First-principles data

We ran PET-OMat-S (machine-learned potential) on FeNi2ZnAl2 in Pm (+1% uniaxial strain along [001]) and found that its mean atomic volume is 12.0 Å³ per atom. When InGaAl2Sb4 in Cm (+0.5% uniaxial strain along [001]) is calculated with PET-OMat-S (machine-learned potential), the mean atomic volume is 31.7 Å³ per atom. We ran MACE-MPA-0 (machine-learned potential) on cubic PtLiSi in F-43m and found that its lowest optical phonon frequency at Γ (imaginary shown as negative) is 239.2 cm⁻¹. We ran DFT (PBEsol) on CdSnO3 in Pnma and found that its unit-cell edge length a is 5.587 angstrom, its unit-cell edge length b is 7.903 angstrom, its lattice constant c is 5.469 angstrom, its density is 7.677 g/cc and its average distance from each atom to its closest neighbor is 2.102 angstrom. In the lab, it shows a = 5.575, b = 7.871, c = 5.459 Å (powder, on the paper's own axes) and a density of 7.615 g/cm³ (perovskite type, X-ray cell volume). We ran DFT (PBE) on FeTaP2 in Pnma and found that its largest local magnetic moment (spin contribution) is 0.030 μ_B. We ran DFT (PBE) on monoclinic Cu3In2AlO6 in C2/m (uniaxial strain ε = +1.5% along [001]) and found that its unit-cell edge length a is 14.88 angstrom, its unit-cell edge length b is 3.170 angstrom, its lattice constant c is 6.917 angstrom, its density is 5.830 g/cc, its average distance from each atom to its closest neighbor is 1.926 angstrom and its distance from indium to the closest atom in its first coordination shell is 2.184 angstrom. We ran DFT (PBEsol) on rhombohedral HgZn4S5 in R3m and found that its E_form is -0.66 eV atom⁻¹. When trigonal Mg2Zn2S3Se in P3m1 (+2.4% (10-10) biaxial strain) is calculated with revPBE+SOC, the hole conductivity effective mass (directional harmonic mean) is 0.582 mₑ. When rhombohedral Bi2InSbSe6 in R3m is calculated with HSE06 hybrid DFT, the computed direct gap E_g,dir is 0.601 eV. We ran MACE-MPA-0 (machine-learned potential) on BaSrZrGeO6 in F-43m (remark: without LO-TO splitting) and found that its top zone-centre optical mode is 719 cm⁻¹. We ran MACE-MPA-0 (machine-learned potential) on PbTi2SiO6 in P4/mmm and found that its mean atomic volume is 12.1 Å³ per atom. When SrMnSbF in P4/nmm (-0.75% biaxial strain in the (001) plane) is calculated with r2SCAN meta-GGA, the net magnetic moment μ is 0.00 Bohr magnetons per atom. We ran SevenNet-0 (machine-learned potential) on hexagonal MoN in P63/mmc (uniaxial strain ε = +1.6% along [0001]) and found that its energy difference ΔE with respect to the unstrained lattice is 5.280 meV/atom and its stress along the uniaxial loading direction (positive for tension) is 10.50 GPa. When monoclinic TiGe3Si2N8 in Pm is calculated with DFT (PBEsol), the electron effective mass is 1.40 mₑ. We ran MACE-MPA-0 (machine-learned potential) on B2 MgLa in Pm-3m and found that its mean atomic volume is 31.2 Å³ per atom. As measured, it has a volume of 31.29 Å³/atom (diffraction). When monoclinic ZnHg3S4 in Cm (at the lattice parameters of ZnCd3S4) is calculated with DFT (PBEsol) (remark: doubtful: the gap is so narrow that the bands may be crossed or inverted), the computed bandgap energy is 0.07 eV.